Computed values

Compound, Space group, Case, lab value, Theory, Result
CdCl2-type nickel chloride, -, -, "formation enthalpy -75.5 kcal/mol, or -1.09 eV/atom (298 K)", DFT-HSE06, formation energy -1.27 eV/atom
2H-tungsten diselenide, "P6_3/mmc, no. 194", -, -, r2SCAN+rVV10, highest phonon at Γ with LO-TO splitting 310 cm⁻¹
double perovskite Sr2CaWO6, "P2_1/c, no. 14", -, "optical gap 3.6 eV (at room temperature, from the onset of optical absorption)", DFT-HSE06, computed band gap 4.70 eV
fluorite-type strontium chloride, "Fm-3m, no. 225", -, "formation enthalpy -828.9 kJ/mol (cubic, 298 K)", HSEsol, formation energy -2.72 eV/atom
3C-SiC, F-43m, -, "longitudinal speed of sound 11.2 km/s (cubic), Debye temperature 1200 K (3C, quoted as acoustic-phonon Debye temperature, approximate); SiC (phase not stated): transverse speed of sound 7750 m/s, or 7.75 km/s (ceramic, ultrasonic pulse-echo)", OFR2, longitudinal speed of sound 12.1 km/s; transverse speed of sound 7.69 km/s; Debye temperature 1142 K
monoclinic Ba3Sr2Ti5O15, "C2/m, no. 12", at the r²SCAN equilibrium geometry, "Ba0.6Sr0.4TiO3 (alloy, Pm-3m): smallest direct gap 3.55 eV (film, optical transmission)", DFT-HSE06, computed least direct gap 3.38 eV
trigonal Cs3Bi2I6Cl3, "P-3m1, no. 164", -, "a = 8.244, c = 10.034 Å (trigonal layered <111> halide perovskite, 300 K, synchrotron powder XRD refinement)", HSEsol, lattice constant a 8.206 Å; lattice constant c 9.930 Å
AlB2-type lutetium diboride, -, -, -, vdW-DF-cx, formation energy -0.78 eV/atom
olivine lithium magnesium phosphate, -, -, -, HSEsol, formation energy -2.74 eV/atom
c-indium oxide, -, -, "bulk modulus 184 GPa (powder, synchrotron XRD in diamond anvil cell at room temperature)", PBE+D3, bulk modulus 151 GPa
orthorhombic CsGdHgSe3, "Cmcm, no. 63", -, -, vdW-DF3-opt2, spin moment of Gd 6.89 μB
triclinic CuSO4·5H2O, "P-1, no. 2", r2SCAN+rVV10 optimized structure, -, LAK, computed band gap 1.99 eV